First-principles data

We ran PBEsol+D3(BJ) on GaInN<sub>2</sub> (space group P-4m2) (under 20 GPa) and found that its average volume per atom is 12 Å3/atom.

When WTi<sub>5</sub>C<sub>3</sub> (space group P3m1) is calculated with r2SCAN+SOC, the average volume per atom is 13 Å3/atom.

We ran GGA-PBEsol on InNaS<sub>2</sub> (space group I-42d) and found that its average volume per atom is 26 Å3/atom. When InNaS2 (R-3m) is measured, the volume is 20.76 Å³/atom (diffraction).

We ran PET-OMat-S (machine-learned potential) on In<sub>6</sub>Au<sub>2</sub>PtPd<sub>3</sub> (space group Immm) and found that its average volume per atom is 19 Å3/atom.

We ran GGA-PBEsol on AlGa<sub>4</sub>InSb<sub>6</sub> (space group P3m1) and found that its average volume per atom is 30 Å3/atom.

When Mg2GaBiO6 (space group R3) is calculated with mBEEF (remark: doubtful: the cell isn't fully relaxed), the average volume per atom is 11 Å3/atom.

We ran r²SCAN on Al<sub>2</sub>In<sub>2</sub>N<sub>3</sub>Sb (space group Pm) (+1.5% biaxial strain parallel to (100)) and found that its average volume per atom is 17 Å3/atom.

We ran DFT-LDA on h-BN (space group P63/mmc) (+1% uniaxial strain along [11-20]) and found that its average volume per atom is 9 Å3/atom. When unstrained BN (P63/mmc) is measured, the volume is 9.04 Å³/atom (diffraction).